DFT results

[DFT (PBEsol)] tantalum niobium tungsten carbide (Ta2NbWC3) (R3m): lowest ω_opt(Γ) (< 0 if imaginary) = 70.78 cm⁻¹, 300 K lattice-scattering resistivity in the basal plane = 31.87 μΩ·cm, c-axis resistivity due to electron-phonon scattering at 300 K = 51.00 μΩ·cm, electron-phonon coupling constant λ = 0.444, electron MFP at 300 K = 4.723 nm
[DFT (PBEsol)] Cu2PdZn3 intermetallic (P4/mmm) (remark: doubtful: the cell is unstable against strain in DFT): elastic tensor component C11 = 136.4 GPa, elastic tensor component C12 = 161.0 GPa, elastic tensor component C13 = 136.7 GPa, elastic tensor component C33 = 167.8 GPa, elastic tensor component C44 = 95.32 GPa
[r2SCAN meta-GGA] ordered Sn0.125Ge0.125Si0.75 (Pmm2), at 3 GPa: V/N = 21.3 Å^3/atom
[HSE06 hybrid DFT] copper tin telluride (CuSnTe2) (R-3m) (remark: doubtful: it includes the strain energy of another functional's geometry): ΔEf = -0.16 eV/atom
[vdW-DF3-opt1] Sr3Sc2O6 (I4/mmm), +2.4% biaxial strain in the (001) plane: strain energy per atom = 11.90 meV/atom, average in-plane stress (tensile positive) = 5.370 GPa
[r2SCAN meta-GGA] Sn3SeS (Cmcm): V/N = 26.9 Å^3/atom
[DFT-LDA] InGaPAs (R3m): calculated band gap = 0.00 eV
[PET-OMat-S (machine-learned potential)] Ga2SiTe (I-42d): ΔEf = -0.15 eV/atom
[AM05] V2AgCu intermetallic (P4mm): calculated band gap = 0.00 eV
[DFT (PBEsol)] Pt2CuGa2 (P-3m1): V/N = 15.6 Å^3/atom
[RPA@r2SCAN] ZrZn3 intermetallic (Pm-3m): ΔEf = -0.27 eV/atom
[optB88-vdW] cubic BaF2 (Fm-3m), started as fluorite: ΔEf = -4.29 eV/atom [lab value: formation enthalpy -1207.1 kJ/mol (298 K)]
[r2SCAN+SOC] HfZrHg2 (P4mm): V/N = 21.2 Å^3/atom
[SevenNet-l3i5 (machine-learned potential)] gallium bismuth oxide (GaBiO4) (Cmmm): ΔEf = -1.18 eV/atom
[DFT (PBEsol)] LaPd2Cd intermetallic (R-3m): ΔEf = -0.65 eV/atom
[PET-OMAD-S (machine-learned potential)] tantalum tungsten arsenide (Ta3WAs4) (C2): lowest ω_opt(Γ) (< 0 if imaginary) = 90.25 cm⁻¹
[DFT (PBEsol)] BaIn4Bi2 intermetallic (C2/m): calculated band gap = 0.00 eV
[r2SCAN+D3(BJ)] bismuth aluminum sulfide (Bi3AlS6) (R3m): ρ = 5.853 g/cm³, mean distance to the closest neighbouring atom = 2.663 Å, cell length a = 3.856 Å, length of lattice vector c = 55.94 Å, mean first-shell distance at the S site = 2.756 Å
[PBEsol+SOC] V6N (P-31m), on the lattice of Mn6N: density of electronic states g(E) within roughly 0.2 eV on either side of the Fermi level = 1.252 states/eV per atom
[r2SCAN meta-GGA] strontium nitride (Sr3N2) (P-3m1) (remark: without LO-TO splitting): top zone-centre optical mode = 391 cm⁻¹
[GFN1-xTB (tight binding)] ordered Ge0.375Si0.625 (I-42m) (remark: without LO-TO splitting): top zone-centre optical mode = 413 cm⁻¹
[PBEsol+D3(BJ)] CaZnGa intermetallic (P63/mmc), at 0.5 GPa: V/N = 19.2 Å^3/atom
[r2SCAN meta-GGA] cadmium gallium sulfide (CdGa2S4) (P-42m): V/N = 22.8 Å^3/atom [lab value: CdGa2S4 (I-4): volume 22.37 Å³/atom (diffraction)]
[DFT (PBEsol)] SrMgZnGa2 intermetallic (I-4m2), at 1 GPa: V/N = 21.0 Å^3/atom